MgTeO₄ [I-4], on the lattice of MgSeO4
functional: DFT (PBEsol)
remark: without LO-TO splitting
maximum zone-center phonon frequency (no LO-TO splitting): 819 cm-1

InGaPSb [Pmm2]
functional: CHGNet 0.3.0 (machine-learned potential)
remark: doubtful: it relaxed to a cell whose proportions differ from the given one's by over 8%; without LO-TO splitting
maximum zone-center phonon frequency (no LO-TO splitting): 234 cm-1

Pd₄AuIn [C2/m], at 12 GPa
functional: PET-MAD-S 1.6 (machine-learned potential)
remark: without LO-TO splitting
maximum zone-center phonon frequency (no LO-TO splitting): 227 cm-1

TiPd₂ [I4/mmm]
functional: WC
remark: without LO-TO splitting
maximum zone-center phonon frequency (no LO-TO splitting): 207 cm-1

Pt₂Pd₃ [I4/mmm], +1% biaxial strain in the (110) plane
functional: HSE06 hybrid DFT
remark: without LO-TO splitting
maximum zone-center phonon frequency (no LO-TO splitting): 200 cm-1

spinel zinc gallate [Fd-3m]
functional: PET-OMat-S (machine-learned potential)
remark: without LO-TO splitting
maximum zone-center phonon frequency (no LO-TO splitting): 659 cm-1
measured: highest zone-centre phonon = 714 cm⁻¹ (Raman)

ZnHgPb₂O₆ [R3]
functional: SevenNet-l3i5+D3(BJ) (machine-learned potential)
remark: without LO-TO splitting
maximum zone-center phonon frequency (no LO-TO splitting): 535 cm-1

ZrTe2 [R-3m], -1.2% uniaxial strain along [11-20]
functional: rVV10
remark: without LO-TO splitting
maximum zone-center phonon frequency (no LO-TO splitting): 202 cm-1

AgCuF6 [P312], +3.6% shear strain between [11-20] and [1-100]
functional: HSE06 hybrid DFT
remark: without LO-TO splitting
maximum zone-center phonon frequency (no LO-TO splitting): 528 cm-1

Rh₂ZnB₂ [I4/mmm]
functional: HSE06 hybrid DFT
remark: without LO-TO splitting
maximum zone-center phonon frequency (no LO-TO splitting): 697 cm-1

Cs2K2Mg4SbAs3 [I4mm], -1.5% biaxial strain in the (001) plane
functional: r2SCAN meta-GGA
remark: without LO-TO splitting
maximum zone-center phonon frequency (no LO-TO splitting): 324 cm-1

MgLaNi₂P₂ [P-3m1]
functional: r2SCAN meta-GGA
remark: without LO-TO splitting
maximum zone-center phonon frequency (no LO-TO splitting): 311 cm-1

PtSn₃S₈ [R-3m]
functional: r2SCAN meta-GGA
remark: without LO-TO splitting
maximum zone-center phonon frequency (no LO-TO splitting): 337 cm-1

Au₂Ag₃ [R-3m]
functional: EAM (force field)
remark: without LO-TO splitting
maximum zone-center phonon frequency (no LO-TO splitting): 156 cm-1

InB₃P₂As₂ [Cm]
functional: GFN1-xTB (tight binding)
remark: without LO-TO splitting
maximum zone-center phonon frequency (no LO-TO splitting): 711 cm-1

MgMoNi₂C [P4/mmm], on the lattice of MgFeNi2C
functional: PET-OMat-S (machine-learned potential)
remark: without LO-TO splitting
maximum zone-center phonon frequency (no LO-TO splitting): 978 cm-1